DFT results

HfCrCN (I-4m2, #119) by HSE06 -> D(E) averaged from about 0.4 eV below to about 0.4 eV above EF 0.117 states/eV per atom, spin polarization ratio near the Fermi energy 21.65 %, largest local magnetic moment (spin contribution) 2.629 μ_B
ordered ZrPtTe1.5Se2.5 (Pm, #6), -0.8% uniaxial strain along [010] by rev-vdW-DF2 -> D(E) averaged from about 0.4 eV below to about 0.4 eV above EF 0.259 states/eV per atom, total energy per atom referenced to zero strain 0.489 meV atom⁻¹, uniaxial stress σ (positive in tension) -0.761 GPa
SnNbMo2S8 (Amm2, #38) by OFR2 -> D(E) averaged from about 0.4 eV below to about 0.4 eV above EF 0.416 states/eV per atom
NiCo3Rh8Mo4 (Cm, #8) by HSE06 -> D(E) averaged from about 0.4 eV below to about 0.4 eV above EF 0.423 states/eV per atom, spin polarization ratio near the Fermi energy 18.16 %, largest local magnetic moment (spin contribution) 2.239 μ_B
TaSe5 (Cmcm, #63), -0.5% biaxial strain in the (100) plane by r²SCAN+D3(BJ) -> D(E) averaged from about 0.4 eV below to about 0.4 eV above EF 0.337 states/eV per atom, total energy per atom referenced to zero strain 0.228 meV atom⁻¹, mean biaxial stress (tension positive) -0.327 GPa
GaMoTi4 (P4/mcc, #124) by WC -> D(E) averaged from about 0.4 eV below to about 0.4 eV above EF 1.275 states/eV per atom
Sn3Pt2IrRu3Ti3 (Imm2, #44), +0.75% uniaxial strain along [100] by r²SCAN+D3(BJ)-ATM (remark: doubtful: the average over energy may be far from the value at the Fermi level itself, and can even change the other way) -> D(E) averaged from about 0.4 eV below to about 0.4 eV above EF 0.322 states/eV per atom
Sn2CrO6 (P42/mnm, #136) by PBEsol -> D(E) averaged from about 0.4 eV below to about 0.4 eV above EF 0.257 states/eV per atom, spin polarization ratio near the Fermi energy 99.97 %, largest local magnetic moment (spin contribution) 1.971 μ_B
Co3Mn (R-3m, #166) by optB88-vdW -> D(E) averaged from about 0.4 eV below to about 0.4 eV above EF 1.886 states/eV per atom, spin polarization ratio near the Fermi energy -9.62 %, largest local magnetic moment (spin contribution) 2.522 μ_B; vs expt.: Co0.75Mn0.25 (alloy, Fm-3m): ordered moment = 0.6 μB (for Co, average moment)
U4Te3O4 (I4/mmm), +1.5% uniaxial strain along [001] by HSE06 (remark: doubtful) -> D(E) averaged from about 0.4 eV below to about 0.4 eV above EF 0.472 states/eV per atom, spin polarization ratio near the Fermi energy 97.04 %
Ag12CuIn3 (P4/mmm) by SOGGA -> D(E) averaged from about 0.4 eV below to about 0.4 eV above EF 0.289 states/eV per atom
TaNbN2 (Pmm2), Pmm2 order with 25% unlike pairs by PBEsol -> D(E) averaged from about 0.4 eV below to about 0.4 eV above EF 0.138 states/eV per atom
SrNb2O5 (Cmmm) by HSE06 -> D(E) averaged from about 0.4 eV below to about 0.4 eV above EF 0.156 states/eV per atom
LaSbS (P4/nmm, #129) by vdW-DF-C09 (remark: doubtful) -> D(E) averaged from about 0.4 eV below to about 0.4 eV above EF 0.133 states/eV per atom
Zr5As4 (P63/mcm, #193) by rSCAN -> D(E) averaged from about 0.4 eV below to about 0.4 eV above EF 0.528 states/eV per atom
ReNb2ZrS8 (P3m1, #156), +6.75% shear strain between [1-100] and [11-20] by rev-vdW-DF2 -> D(E) averaged from about 0.4 eV below to about 0.4 eV above EF 0.560 states/eV per atom, total energy per atom referenced to zero strain 10.00 meV atom⁻¹, shear stress σs 2.733 GPa
Sc3TeS2 (P-3m1), at 3 GPa by HSE06+D3(BJ) -> D(E) averaged from about 0.4 eV below to about 0.4 eV above EF 0.407 states/eV per atom
GeSi3C3Sn (P3m1) by GFN1-xTB (tight binding) -> D(E) averaged from about 0.4 eV below to about 0.4 eV above EF 0.100 states/eV per atom
Tl5Ag (I4/mcm, #140) by HSE06 -> D(E) averaged from about 0.4 eV below to about 0.4 eV above EF 0.391 states/eV per atom
MoMg3N3 (Cmcm, #63), -0.8% biaxial strain in the (001) plane by rSCAN -> D(E) averaged from about 0.4 eV below to about 0.4 eV above EF 0.083 states/eV per atom
Pd3Rh3ScY5 (Imm2, #44) by HSE06 -> D(E) averaged from about 0.4 eV below to about 0.4 eV above EF 0.452 states/eV per atom
V3HfO8 (C2/m, #12) by revTPSS -> D(E) averaged from about 0.4 eV below to about 0.4 eV above EF 0.469 states/eV per atom, spin polarization ratio near the Fermi energy 98.28 %, largest local magnetic moment (spin contribution) 1.068 μ_B
NiLa2As (Pnma, #62) by HSE12 -> D(E) averaged from about 0.4 eV below to about 0.4 eV above EF 0.520 states/eV per atom
C14H4Te12 (P-1, #2), at 1.5 GPa by rVV10 -> D(E) averaged from about 0.4 eV below to about 0.4 eV above EF 0.121 states/eV per atom
Ru2CaBa3S9 (P-3m1, #164) by PBEsol -> D(E) averaged from about 0.4 eV below to about 0.4 eV above EF 0.722 states/eV per atom
Al7Pd2Y3 (R-3m, #166) by mBEEF -> D(E) averaged from about 0.4 eV below to about 0.4 eV above EF 0.442 states/eV per atom
W4HfSi3C8 (P3m1, #156), +1.5% biaxial strain in the (0001) plane by r²SCAN -> D(E) averaged from about 0.4 eV below to about 0.4 eV above EF 0.426 states/eV per atom, total energy per atom referenced to zero strain 6.721 meV atom⁻¹, mean biaxial stress (tension positive) 5.715 GPa
MnCu5Al (P4/mmm), on the lattice of MnAu5Al by r²SCAN -> D(E) averaged from about 0.4 eV below to about 0.4 eV above EF 0.400 states/eV per atom, largest local magnetic moment (spin contribution) 4.430 μ_B
Nb3Se4 (P63/m, #176) by r²SCAN+SOC -> D(E) averaged from about 0.4 eV below to about 0.4 eV above EF 0.421 states/eV per atom
Ni4VZr2Si4 (Imm2, #44) by WC -> D(E) averaged from about 0.4 eV below to about 0.4 eV above EF 0.604 states/eV per atom, spin polarization ratio near the Fermi energy 13.49 %, largest local magnetic moment (spin contribution) 0.802 μ_B
AlCoRhMn (P-42m, #111) by r²SCAN -> D(E) averaged from about 0.4 eV below to about 0.4 eV above EF 0.645 states/eV per atom, spin polarization ratio near the Fermi energy 8.80 %, Voigt–Reuss–Hill shear modulus 97.85 GPa, E_VRH 245.9 GPa, maximum phonon frequency at Γ (simulation cell) 357.9 cm^-1, largest local magnetic moment (spin contribution) 3.582 μ_B
RuSi2 (Pnnm, #58), on the lattice of CoSi2 by LDA -> D(E) averaged from about 0.4 eV below to about 0.4 eV above EF 0.524 states/eV per atom